DFT results

GeSiCSn (R3m, rhombohedral) was studied in r2SCAN+rVV10 (remark: doubtful: it includes the strain energy of another functional's geometry), where its formation energy from the elements equals 0.25 eV atom⁻¹.
ZrCr2Nb2N5 (Imm2) was studied in PET-OMat-S (machine-learned potential) (remark: not the ground state), where its formation energy from the elements equals -0.90 eV atom⁻¹.
TaMo (Cmmm, orthorhombic) was studied in PET-OMAD-S (machine-learned potential), where its formation energy from the elements equals -0.09 eV atom⁻¹.
Li4NbAu3O8 (C2/m, monoclinic) was studied in r²SCAN (remark: doubtful: it includes the strain energy of another functional's geometry), where its formation energy from the elements equals -1.34 eV atom⁻¹.
Within PBE+D3, thenardite (Na2SO4) (Fddd, orthorhombic) (remark: doubtful: it includes the strain energy of another functional's geometry) is found to have a formation energy from the elements of -1.83 eV atom⁻¹. Measurements on Na2SO4 (Fddd) find a formation enthalpy of -1388 kJ/mol (powder, 298.15 K, evaluated calorimetric data).
Sc2SeTe2 (R-3m, rhombohedral) was studied in SevenNet-0 (machine-learned potential) (remark: doubtful: it includes the strain energy of another functional's geometry), where its formation energy from the elements equals -1.39 eV atom⁻¹.
WSnS4 (P-6m2, hexagonal) was studied in LDA (remark: doubtful: it includes the strain energy of another functional's geometry), where its formation energy from the elements equals -0.52 eV atom⁻¹.
HfZrN2 (P4/nmm) was studied in r²SCAN, where its formation energy from the elements equals -1.91 eV atom⁻¹.
ordered Sn1.5Ge0.5C (P3m1, trigonal) was studied in SCAN (remark: doubtful: it includes the strain energy of another functional's geometry), where its formation energy from the elements equals 0.78 eV atom⁻¹.
ilmenite CdTiO3 was studied in LDA (remark: doubtful: it includes the strain energy of another functional's geometry), where its formation energy from the elements equals -2.57 eV atom⁻¹. As measured, it has a formation enthalpy of -1231 kJ/mol (298 K, Barin's thermochemical tables).
HfTeO4 (Cmmm, orthorhombic) was studied in MACE-MPA-0 (machine-learned potential), where its formation energy from the elements equals -2.33 eV atom⁻¹.
rhombohedral BiAlO3 (R3c) was studied in rSCAN (remark: doubtful: it includes the strain energy of another functional's geometry), where its formation energy from the elements equals -2.36 eV atom⁻¹.
NbGe2 (I4/mmm) was studied in PBEsol, where its formation energy from the elements equals -0.37 eV atom⁻¹. Experimentally, NbGe2 (P6222) has a formation enthalpy of -20.8 kcal/mol (298 K).
Within PBEsol, PdAuSn8 (C222, orthorhombic) is found to have a formation energy from the elements of -0.22 eV atom⁻¹.
CuPt-type GaAs0.5Sb0.5 was studied in LDA, where its formation energy from the elements equals -0.21 eV atom⁻¹.
Pb2SnZrO6 (Fm-3m) was studied in PBE, where its formation energy from the elements equals -1.91 eV atom⁻¹.
NbW2MoS8 (P-6m2, hexagonal) was studied in PBE+D3(BJ), where its formation energy from the elements equals -1.02 eV atom⁻¹.
Within LAK, PbGe5 (P21) (remark: doubtful: it includes the strain energy of another functional's geometry) is found to have a formation energy from the elements of 0.34 eV atom⁻¹.
Li4CoF7 (F-43m) was studied in r²SCAN (remark: doubtful: it includes the strain energy of another functional's geometry), where its formation energy from the elements equals -2.73 eV atom⁻¹.
YSi2TaO8 (I-4m2, tetragonal) was studied in r²SCAN (remark: doubtful: it includes the strain energy of another functional's geometry), where its formation energy from the elements equals -3.25 eV atom⁻¹.
KCdAs (P4/nmm, tetragonal) was studied in LDA (remark: doubtful: it includes the strain energy of another functional's geometry), where its formation energy from the elements equals -0.45 eV atom⁻¹.
Within PET-MAD-S 1.6 (machine-learned potential), NbMoS3 (P2_1/m, monoclinic) is found to have a formation energy from the elements of -1.08 eV atom⁻¹.
Zr3Co3Ge2Si (P-62m) was studied in PBEsol, where its formation energy from the elements equals -0.79 eV atom⁻¹.
Cu2GeHfO4 (P-3m1) was studied in vdW-DF (remark: doubtful: it includes the strain energy of another functional's geometry), where its formation energy from the elements equals -1.54 eV atom⁻¹.
PbSiGe2 (P-4m2) was studied in r²SCAN, where its formation energy from the elements equals 0.20 eV atom⁻¹.
Pt2InBi (Pmn2_1, orthorhombic) was studied in r²SCAN (remark: doubtful: it includes the strain energy of another functional's geometry), where its formation energy from the elements equals -0.34 eV atom⁻¹.
Within r²SCAN, WRuC (R3m) is found to have a formation energy from the elements of 0.20 eV atom⁻¹.
PbSi3C2Ge2 (P3m1, trigonal) was studied in r2SCAN+rVV10 (remark: doubtful: it includes the strain energy of another functional's geometry), where its formation energy from the elements equals 0.22 eV atom⁻¹.
Within PBE, K2TlIn (F-43m, cubic) is found to have a formation energy from the elements of -0.07 eV atom⁻¹.
Within PBEsol, PbSi5Ge6 (P3m1, trigonal) (remark: doubtful: it includes the strain energy of another functional's geometry) is found to have a formation energy from the elements of 0.13 eV atom⁻¹.
Within PBE+U, RbAgMnF6 (Imma) is found to have a formation energy from the elements of -2.45 eV atom⁻¹.
ordered Ge0.75Sn0.25 (P6_3mc, hexagonal) was studied in PBE, where its formation energy from the elements equals 0.05 eV atom⁻¹.